C14H20N2NaO2P (Cc) | r²SCAN+rVV10 | hole mass (along a) 4.2 m_e | hole mass (along b) 10 m_e
C2H8N2S2Zn2 (Pbca) | r²SCAN+rVV10 shifted to the HSE06 gap | onset of direct absorption at 1 per μm 4.53 eV | theoretical onset above band gap 0.03 eV | onset of direct absorption at 10 per μm 5.07 eV | direct absorption at 589 nm 0.00 per μm | efficiency of an ideal solar cell 0.5 μm thick by direct absorption 0.0 %
Mn5Si2 (P4_12_12) | DFT (r2SCAN) | volume 12.8 Å³ per atom; vs experiment: volume 12.35 Å³/atom (diffraction)
Mg3Ga7 (C2/m) | DFT (r2SCAN) | interband ε2 (3 eV) 7.9 | interband ε2 (5 eV) 1.8
Mo6PbSe8 (R-3) | DFT (r2SCAN) | field gradient Vzz (Pb) -18.3 ×10²¹ V/m² | field gradient's asymmetry (Pb) 0.00 | field gradient Vzz (Mo) -2.86 ×10²¹ V/m² | field gradient's asymmetry (Mo) 0.62 | quadrupole coupling size (Mo) 1.52 MHz | highest NQR line (Mo) 0.429 MHz
K5FrCl6 (C2/m) | r²SCAN+rVV10 | formation energy -2.26 eV per atom
CdRb2SbH (P2_1/m) | r²SCAN+rVV10 | electron density of states mass 0.51 m_e | effective density of conduction states at 300 K 9.2e+18 per cm³ | distance to the next conduction band 0.22 eV | hole mass 2.1 m_e | hole density of states mass 6.3 m_e | effective density of valence states at 300 K 3.9e+20 per cm³
C16H14CdO7 (P-1) | r²SCAN+rVV10 | mean Bader charge (Cd) 1.44 e | mean Bader charge (H) 0.16 e | mean Bader charge (C) 0.31 e | mean Bader charge (O) -1.24 e
MgZn17In (R3m) | DFT (r2SCAN) | interband ε2 (3 eV) 8.3 | interband ε2 (5 eV) 1.8
C12H12N2OS (P2_1) | hybrid DFT (HSE06) | theoretical band gap 4.03 eV
PuLiH2Cl8 (P-1) | r²SCAN+rVV10 | electron density of states mass 25 m_e | effective density of conduction states at 300 K 3.1e+21 per cm³ | distance to the next conduction band of its spin 0.24 eV | hole mass 9.1 m_e | hole density of states mass 10 m_e | effective density of valence states at 300 K 8.2e+20 per cm³
ZnMn2O4 (I41/a) | r²SCAN+U | energy above hull 19 meV/atom | density 5.30 g/cm³; vs experiment: ZnMn2O4 (hetaerolite, I41/amd): density 5.23 g/cm³ (calculated from X-ray cell)
FeCu2AsO6 (P1) | r²SCAN+U shifted to the HSE06 gap | onset of direct absorption at 1 per μm 2.84 eV | theoretical onset above band gap 0.12 eV | onset of direct absorption at 10 per μm 2.84 eV | direct absorption at 589 nm 0.00 per μm | efficiency of an ideal solar cell 0.5 μm thick by direct absorption 6.2 %
In5Te (Cmmm) | DFT (r2SCAN) | states at the Fermi level 0.36 per eV per atom
CuYTe2 (P2/m) | r²SCAN+rVV10 | mean Bader basin volume (Y) 16.2 Å³ | mean Bader basin volume (Cu) 15.8 Å³ | mean Bader basin volume (Te) 39.0 Å³
VNa2Cl6 (P2_1/c) | r²SCAN+U shifted to the HSE06 gap | refractive index at 589 nm (at 11° from a) 2.00 | refractive index at 589 nm (at 21° from c) 2.07 | refractive index at 589 nm (along b) 2.10
Li2InGaTe4 (I-4) | r²SCAN+rVV10 | electron mass (in the ab plane) 0.53 m_e | electron mass (along c) 0.89 m_e
Ca3Sr2 (Ibam) | DFT (r2SCAN) | plasma frequency 2.08 eV | rms Fermi velocity 3.47 ×10⁵ m/s | resistivity times mean free path 43.2 ×10⁻¹⁶ Ω m² | lowest plasma frequency 1.88 eV | highest plasma frequency 2.36 eV | resistivity times mean free path along best axis 35.3 ×10⁻¹⁶ Ω m²
Ba4AsPI2 (P2/m) | r²SCAN+rVV10 | electrons per atom (filled shells, Ba 5p) 6.0 | band centre from the valence band top (filled shells, Ba 5p) -12.84 eV | electrons per atom (filled shells, As 4s) 1.8 | band centre from the valence band top (filled shells, As 4s) -8.27 eV | electrons per atom (filled shells, As 4p) 5.0 | band centre from the valence band top (filled shells, As 4p) -0.32 eV
Ag3MgSc5 (P6_3/mcm) | DFT (r2SCAN) | states at the Fermi level 1.18 per eV per atom
MnSbO4 (Cmmm) | r²SCAN+U | hole mass (along b) 1.9 m_e | hole mass (along a) 6.1 m_e | hole mass (along c) 8.2 m_e
SnAl3Sc4 (Pmm2) | DFT (r2SCAN) | nearest neighbours (Al–Al) 2.60 Å | nearest neighbours (Al–Sn) 2.71 Å | nearest neighbours (Sc–Al) 2.90 Å | nearest neighbours (Sc–Sn) 2.94 Å
Cr2SeSCl2 (Pmm2) | hybrid DFT (HSE06) | theoretical band gap 1.36 eV
EuGeSbO6 (P312) | r²SCAN shifted to the HSE06 gap | onset of direct absorption at 1 per μm 3.38 eV | theoretical onset above band gap 0.06 eV | onset of direct absorption at 10 per μm 3.43 eV | direct absorption at 589 nm 0.00 per μm | efficiency of an ideal solar cell 0.5 μm thick by direct absorption 1.8 %